Formula & Space group & Case & Functional & Theoretical band gap [eV] & experiment \\
\hline
tistarite (Ti₂O₃) & - & +1% uniaxial strain along [11-20] & LDA & 0.0 & unstrained Ti2O3 (corundum, R-3c): band gap 0.2 eV (298 K) \\
WMoS4 & - & sheet, +1.5% uniaxial strain along a shortest lattice vector & HSE & 2.2 & - \\
Ba2RuNbO6 & P4/mmm & at 7.5 GPa & LDA & 0.0 & - \\
TaTiO₄ & Cmmm, No. 65 & on the lattice of TaNbO4 & GGA-PBE & 0.0 & - \\
LaAlO3 & P3m1 & on the lattice of LaScO3 & GW (G₀W₀@PBE) & 2.9 & unstrained LaAlO3 (amorphous): band gap 5.6 eV \\
rock-salt CsCl & Fm-3m & - & GW (G₀W₀@LDA) & 7.6 & CsCl (Pm-3m): band gap 8.3 eV \\
Ga₂AlN₃ & I4̄m2, No. 119 & - & GGA-PBEsol & 2.4 & Ga2AlN3 (alloy, P63mc): band gap 4.09 eV (film, photoluminescence peak) \\
cubic BaSnO₃ & Pm3̄m, No. 221 & -1.5% uniaxial strain along [001], other dimensions held & PBE0@PBE & 2.9 & unstrained BaSnO3 (cubic perovskite, Pm-3m): band gap 3.0 eV (indirect, approximate) \\
B3 MgO & - & - & PBE0@PBE & 6.1 & MgO (Fm-3m): band gap 7.8 eV (direct) \\
BaSrHf₂O₆ & P4/mmm, No. 123 & P4/mmm order with 33% unlike pairs & HSE06@PBE & 5.4 & - \\
NiCuAl & F4̄3m, No. 216 & - & GGA-PBE & 0.0 & - \\
Hf₃WSi₂ & C2, No. 5 & - & AM05 & 0.0 & - \\
Zn₂SSe & Pmn2₁, No. 31 & +0.8% biaxial strain in the (010) plane & HSE06@PBE & 2.6 & - \\
Ba2ZrTiO6 & P4/mmm & at 16 GPa & GW (G₀W₀@PBEsol) & 4.0 & Ba2ZrTiO6 (alloy, Pm-3m) at ambient pressure: band gap 3.3 eV (diffuse reflectance) \\
Mo₄S₃Se₄Te & Pm, No. 6 & -1% uniaxial strain along [010] & PBE+D3(BJ) & 0.5 & - \\
CaPbTi₂O₆ & P4/mmm, No. 123 & at 8 GPa & PBEsol+U & 1.8 & - \\
NaSr2SiI & P4mm & -1% uniaxial strain along [001] & HSE & 0.3 & - \\
AlB2N2P & P3m1 & - & PBE0 & 2.3 & - \\
Rh & Fm-3m & at 10 GPa & r²SCAN & 0.0 & Rh (Fm-3m) at ambient pressure: band gap 0 eV (a metal, no gap) \\
rock salt LiBr & Fm3̄m, No. 225 & at 1.5 GPa & GW (G₀W₀@PBE) & 7.4 & LiBr (Fm-3m) at ambient pressure: band gap 7.9 eV \\
SnGeO4 & Cmmm & - & GGA-PBEsol & 0.6 & - \\
LaThW2B8 & Amm2 & +0.75% biaxial strain in the (001) plane & LDA & 0.0 & - \\
MoTaS₄ & - & two-dimensional structure, on the lattice of MoReS4 & LDA & 0.0 & - \\
luzonite AlGa3As4 & P-43m & - & PBEsol+D3 & 0.9 & Ga0.75Al0.25As (alloy, F-43m): band gap 1.81 eV (film, 300 K, direct, reflectivity) \\
NbSbI & P3m1, No. 156 & - & LDA & 0.0 & - \\
Sn₂Si₆C₇Ge & P3m1, No. 156 & +0.8% biaxial strain in the (0001) plane & LDA & 0.0 & - \\
ScAlO₃ & R3c, No. 161 & - & GW (G₀W₀@PBE) & 7.3 & - \\
PbMgFeH₆ & F4̄3m, No. 216 & - & GW (G₀W₀@PBE) & 1.3 & - \\
Fe₅Co₄Ni & R3̄m, No. 166 & +2.25% biaxial strain in the (0001) plane, other dimensions held & GGA-PBEsol & 0.0 & - \\
Zn₄S₃Se & P3m1, No. 156 & at 1.5 GPa & HSE06@PBE & 2.8 & - \\
Au₂BiGaO₄ & P3̄m1, No. 164 & - & GW (G₀W₀@PBE) & 1.1 & - \\
Ga₂PAs & P4̄m2, No. 115 & - & r²SCAN & 1.6 & GaP0.5As0.5 (alloy, F-43m): band gap 2.05 eV \\